Simulation summary

We ran DFT (PBEsol) on Pb2SrHfO6 (Fm-3m) and found that its density is 7.976 g/cm³, its mean distance to the nearest neighbour is 2.259 Å, its lattice constant a is 8.648 Å and its mean distance from the Hf site to its 6 nearest neighbours is 2.024 Å.

We ran CHGNet 0.3.0 (machine-learned potential) on TiPdAl2 (Fm-3m) (pressurized to 4.5 GPa) and found that its volume is 15 Å³ per atom.

When CuCl (F-43m) is measured, the formation enthalpy is -135 kJ/mol (298 K). We ran DFT (PBEsol) on copper monochloride (CuCl) (Fm-3m) and found that its formation energy is -0.3 eV per atom.

When ordered Sn0.75Si0.25C (P-43m) ((001) biaxial strain, ε = -0.75%) is calculated with DFT (PBEsol), the energy relative to the unstrained cell is 1.361 meV/atom and the mean in-plane stress, positive in tension is -1.967 GPa.

When Hf2ZrSe6 (P-3m1) ((0001) biaxial strain, ε = +2.4%) is calculated with PBE+D3(BJ), the strain normal to the (0001) plane is -0.976 %.

We ran DFT (PBE) on Sn2Si6C7Ge (P3m1) and found that its lattice constant a is 3.287 Å, its lattice constant c is 22.26 Å, its density is 4.486 g/cm³, its mean distance to the nearest neighbour is 1.972 Å, its shortest distance from Ge to its first shell of neighbours is 2.307 Å and its longest distance from Ge to its first shell of neighbours is 2.412 Å.

Experimentally, RuAl2 (Fddd) has a band gap of 0.3 eV (polycrystal, 95% dense, Arrhenius fit of resistivity above 500 K). When RuAl2 (P-3m1) is calculated with DFT (r2SCAN), the computed band gap is 0.0 eV.

We ran PBE0@PBE on a two-dimensional (2D) nanosheet of WMo2S4TeSe (under an in-plane biaxial strain of -1.5%) (remark: doubtful) and found that its electron affinity is 2.9 eV.

When Ba2LaAu3O7 (Pmmm) is calculated with DFT (r2SCAN), the density is 8.704 g/cm³, the mean distance to the nearest neighbour is 2.226 Å, the lattice constant a is 4.015 Å, the lattice constant b is 4.227 Å, the lattice constant c is 12.55 Å and the mean distance from the Au site to its first shell of neighbours is 2.135 Å.

When zinc-blende GaAs (F-43m) (+1.6% uniaxial strain along [110], other dimensions held) is calculated with PBE+D3(BJ), the lowest optical phonon at the zone centre (negative if imaginary) is 260.9 cm⁻¹.

When ZrSi5N8 (Pm) is calculated with DFT (PBE), the formation energy is -1.0 eV per atom.

When elemental thallium (Tl) (Im-3m) is calculated with CHGNet 0.3.0 (machine-learned potential), the energy relative to the hcp structure is 5.10 meV/atom.

When HfTa2C3 (Cmcm) is calculated with DFT-LDA, the density of states within about 0.4 eV of the Fermi level is 0.284 states/eV per atom.

We ran DFT (PBEsol) on Ba2BiTaO6 (Amm2) and found that its lattice constant a is 8.311 Å, its lattice constant b is 6.292 Å, its lattice constant c is 6.382 Å, its density is 7.568 g/cm³, its mean distance to the nearest neighbour is 2.148 Å and its shortest distance from Bi to another atom is 2.235 Å.

We ran PET-MAD-S 1.6 (machine-learned potential) on In2Al5P2As5 (R3m) and found that its formation energy is -0.5 eV per atom.

We ran DFT (PBE) on neodymium aluminum oxide (NdAlO3) (R-3c) (at the lattice parameters of LaAlO3) and found that its largest spin moment on one atom is 2.833 μB.

When RbZn2BO3H2 (R32) is calculated with DFT (PBE), the hole mass (harmonic mean over directions) is 3.715 m_e.

We ran GFN1-xTB (tight binding) on CoNiSi4 (P4/mmm) and found that its lowest optical phonon at the zone centre (negative if imaginary) is -40.38 cm⁻¹.

We ran DFT (r2SCAN) on Ga6N5P (P3m1) ((0001)-plane biaxial strain: +3%, cell clamped out of plane) and found that its density of states within about 0.4 eV of the Fermi level is 0.036 states/eV per atom.

We ran LAK on ordered MnS0.5Se0.5 (P-6m2) (under uniaxial strain of +2% in the [1-100] direction, other dimensions fixed) and found that its largest spin moment on one atom is 4.173 μB.

In the lab, unstrained GaS (GaS type, P63/mmc) shows a = 3.587 Å. In the lab, unstrained GaS (P63/mmc) shows a density of 3.86 g/cm³ (298 K). We ran PBE+D3(BJ) on 2H-gallium monosulfide (-1.5% uniaxial strain parallel to [1-100]) and found that its lattice constant a is 3.550 Å, its lattice constant c is 15.47 Å, its density is 3.967 g/cm³, its mean distance to the nearest neighbour is 2.329 Å, its shortest distance from S to its first shell of neighbours is 2.329 Å and its longest distance from S to its first shell of neighbours is 2.338 Å.

We ran SevenNet-l3i5 (machine-learned potential) on PbFeO2 (P4/mmm) (remark: doubtful: it relaxed to a cell whose proportions differ from the given one's by over 8%) and found that its shear modulus (Hill average) is 32.23 GPa, its Young's modulus (Hill average) is 88.74 GPa, its elastic constant C11 is 196.8 GPa, its elastic constant C12 is 154.8 GPa, its elastic constant C13 is 79.65 GPa and its elastic constant C33 is 129.1 GPa.

We ran PET-OMat-S (machine-learned potential) on In3P2As (P3m1) and found that its volume is 27 Å³ per atom.

When ordered Ge0.5Si0.5O2 (C2) (pressurized to 6 GPa) is calculated with PBE+D3(BJ), the electron effective mass is 0.54 electron masses.